First-principles data

| Compound | Symmetry | Case | Method | Remark | Result | experiment |
|---|---|---|---|---|---|---|
| Al$_{5}$C$_{3}$N | P6$_{3}$mc, No. 186 | +3% biaxial strain in the (10-10) plane, other dimensions held | r2SCAN | - | static ε$_{r}$ 16 | - |
| TiTa$_{2}$WN$_{4}$ | P3m1, No. 156 | - | PET-OMAD-S (machine-learned potential) | - | formation energy from the elements -1.2 eV atom⁻¹ | - |
| half-Heusler TiPtGe | - | - | WC | - | computed energy gap 0.9 eV | - |
| In$_{6}$GaP$_{4}$As$_{3}$ | R3m, No. 160 | - | HISS | - | computed smallest direct gap 1.091 eV | - |
| Ti2MoCu6 | P6/mmm | - | HSE06 | - | computed energy gap 0.0 eV | - |
| BAl$_{3}$Sb$_{4}$ | P$\bar{4}$m2, No. 115 | - | PBEsol | - | density ρ 4.569 g/cm3; mean distance to the closest neighbouring atom 2.549 Å; a-axis length 4.171 Å; lattice constant c 12.09 Å; average distance from the B site to its 4 nearest neighbors 2.414 Å | - |
| Y$_{2}$AuPd | Fm$\bar{3}$m, No. 225 | - | vdW-DF3-opt2 | - | lowest Γ-point phonon frequency excluding acoustic modes (imaginary reported as negative) 54.43 1/cm | - |
| Sr2PbO4 | Pbam | - | evGW0@r2SCAN | - | computed smallest direct gap 2.817 eV | optical gap 1.75 eV (roughly, at room temperature, by diffuse reflectance, on a powder) |
| BeZn$_{3}$Te$_{3}$S | Cm, No. 8 | - | PBEsol | - | B$_{0}$ 58 GPa | - |
| Nb2Fe | P-3m1 | on the lattice of Nb2Ru | MS2 | - | net magnetic moment μ 0.3 μB/atom | - |
| ordered SrS$_{0.5}$Se$_{0.5}$ | P4/mmm, No. 123 | -1.5% biaxial strain in the (110) plane | HSE06 | - | computed smallest direct gap 3.190 eV | - |
| Sc$_{3}$YAlN$_{5}$ | I4mm, No. 107 | - | HSE06 | - | density ρ 4.614 g/cm3; mean distance to the closest neighbouring atom 2.121 Å; a-axis length 3.223 Å; lattice constant c 22.23 Å; average distance from the Y site to its 6 nearest neighbors 2.326 Å | - |
| BaSrSn4As4 | P2/m | on the lattice of BaSrGe4As4 | rVV10 | without LO-TO splitting | highest phonon wavenumber at q = 0 (without LO–TO splitting) 206 1/cm | - |
| SrMgRh2Ge2 | P-3m1 | - | LDA | - | formation energy from the elements -0.7 eV atom⁻¹ | - |
| CsAuHgTe$_{2}$ | Cmme, No. 67 | - | r2SCAN+rVV10 | - | volume 36 A^3/atom | - |
| La$_{2}$PtSi$_{3}$ | Pmm2, No. 25 | - | r2SCAN | - | a-axis length 4.383 Å; lattice parameter b 4.198 Å; lattice constant c 7.181 Å; density ρ 7.001 g/cm3; mean distance to the closest neighbouring atom 2.671 Å; average distance between Si and its 3 nearest neighbours 2.413 Å | - |
| FrLuO$_{2}$ | P6$_{3}$/mmc, No. 194 | - | HSE06 | - | volume 18 A^3/atom | - |
| MgCN2 | Pnma | at 3 GPa | WC | - | computed smallest direct gap 4.362 eV | - |
| ordered SnS$_{1.25}$Te$_{0.75}$ | P3m1, No. 156 | - | r2SCAN+D3(BJ) | - | lowest Γ-point phonon frequency excluding acoustic modes (imaginary reported as negative) 13.78 1/cm | - |
| CO$_{2}$ | R$\bar{3}$m, No. 166 | - | r2SCAN+D3(BJ) | - | lowest Γ-point phonon frequency excluding acoustic modes (imaginary reported as negative) 160.1 1/cm | - |
| CsNdO2 | R-3m | at 4 GPa | r2SCAN | - | lowest Γ-point phonon frequency excluding acoustic modes (imaginary reported as negative) 52.89 1/cm | - |
| TiVTaS$_{6}$ | P3m1, No. 156 | on the lattice of TiSnTaS6 | rVV10 | - | mean distance to the closest neighbouring atom 2.479 Å; average distance from the V site to its 6 nearest neighbors 2.444 Å | - |
| WCo$_{2}$Ni | P4/mmm, No. 123 | - | LDA | - | avg. Fermi velocity v$_{F}$ 2.375 10⁵ m/s | - |
| KCaI3 | R-3 | - | r2SCAN | - | m$_{e}$* 0.33 mₑ | - |
| ordered PbZnS$_{1.5}$Te$_{0.5}$ | P3m1, No. 156 | - | HSE06 | - | volume 29 A^3/atom | - |
| CsRbP2F8 | C2 | - | PBEsol | - | static ε$_{r}$ 7 | - |
| D019 MoIr$_{3}$ | - | - | TPSS | - | volume 14 A^3/atom | volume 14.29 Å³/atom (diffraction) |
| Li$_{2}$CdBr$_{4}$ | P$\bar{4}$2m, No. 111 | - | r2SCAN | - | volume 29 A^3/atom | - |
| Sr$_{2}$SiO$_{4}$ | P2$_{1}$/m, No. 11 | - | MACE-MPA-0 (machine-learned potential) | without LO-TO splitting | highest phonon wavenumber at q = 0 (without LO–TO splitting) 873 1/cm | - |
| Pt$_{4}$CuAl$_{3}$ | P4/mmm, No. 123 | - | r2SCAN | - | DOS within ~0.2 eV of E$_{F}$ 0.249 states/eV per atom | - |
| MnNiO$_{2}$ | Cmmm, No. 65 | - | PBEsol | - | volume 9 A^3/atom | - |
| CsBi$_{2}$F$_{7}$ | Cmmm, No. 65 | at 2.5 GPa | r2SCAN0 | - | computed smallest direct gap 5.975 eV | - |